| compound | symmetry | case | functional | remark | calculated band gap [eV] | observed |
|---|---|---|---|---|---|---|
| Ru2GeSi | Fm-3m | (110) surface, 6.3 Å film | HSE06 | - | 0.00 | bulk RuSi0.5Ge0.5 (alloy, P213): band gap = 0.2 eV (electrical transport) |
| orthorhombic Tl₂PdClBr₃ | Amm2 | (010)-oriented surface, film 20.2 angstroms in thickness | r2SCAN | - | 1.10 | - |
| rhombohedral Ti₂Mo₅ | R3̄m | (0001)-oriented surface, film 6.4 angstroms in thickness | HSE06 | - | 0.00 | - |
| Mn2Pt5Zn | Pbam | - | HSE06 | - | 0.00 | - |
| ScZrFeSi2 | C2/m | - | HSE12s | - | 0.00 | - |
| NiAuSnSb | - | (11-20) film, ~10 Å thick, indexed on the ordered crystal's axes | HSEsol | - | 0.00 | - |
| orthorhombic Sc₄CP₂ | Pbam | (010)-oriented surface, film 5.2 angstroms in thickness | r2SCAN | - | 0.00 | - |
| tetragonal SrAg₂GaS₄ | I4̄2m | (100)-oriented surface, film 13.5 angstroms in thickness | r²SCAN+D3(BJ) | - | 0.00 | - |
| ScTaCo2Bi2 | Pmn21 | (110) surface, 7.7 Å film | HSE06 | - | 0.64 | - |
| HfPt2S3Se3 | Cm | sheet, 1 layer | HSE06+D3 | - | 1.52 | - |
| tetragonal NaCuC₂ | P4/mmm | (110)-oriented surface, film 10.5 angstroms in thickness | PBEsol+D3(BJ) | - | 1.38 | - |
| AcSCl | F-43m | - | HISS | - | 5.12 | - |
| trigonal HfSTe | P3m1 | sheet, 2L | HSE12s | - | 0.40 | - |
| cubic NbRuNiAl | F4̄3m | (110)-oriented surface, film 8.6 angstroms in thickness | SG4 | - | 0.00 | - |
| tetragonal VPt₈ | I4/mmm | (110)-oriented surface, film 11.7 angstroms in thickness | PBEsol | - | 0.00 | - |
| orthorhombic Cd₄ZnS₄Se | Imm2 | (010)-oriented surface, film 4.1 angstroms in thickness | r2SCAN | - | 2.39 | - |
| orthorhombic Ni₃PdAu₂Zn₂ | Fmmm | - | r2SCAN | - | 0.00 | - |
| tetragonal TiPtNiZn | I4̄m2 | (100)-oriented surface, film 7.6 angstroms in thickness | HSE06 | - | 0.00 | - |
| rhombohedral Mg₂CdZnTe₄ | R3m | (112̄0)-oriented surface, film 11.2 angstroms in thickness | mBEEF | - | 2.38 | - |
| monoclinic Mg₂GeSi₂O₈ | C2/m | (001)-oriented surface, film 7.6 angstroms in thickness | MS1 | - | 2.84 | - |
| Ruddlesden-Popper Sr₃Fe₂O₆ | I4/mmm | (101)-oriented surface, film 7.5 angstroms in thickness | PBEsol+DMFT | not the ground state | 2.85 | - |
| Ba₂ZnIn | - | (110) film, approximately 14 Å thick, with Sr on the outermost Ba sites | r2SCAN | - | 0.00 | - |
| Pb4TeSO10 | Cm | - | evGW0@r²SCAN | - | 4.17 | - |
| Ba3Ag5 | Cmcm | - | PBEsol | - | 0.00 | - |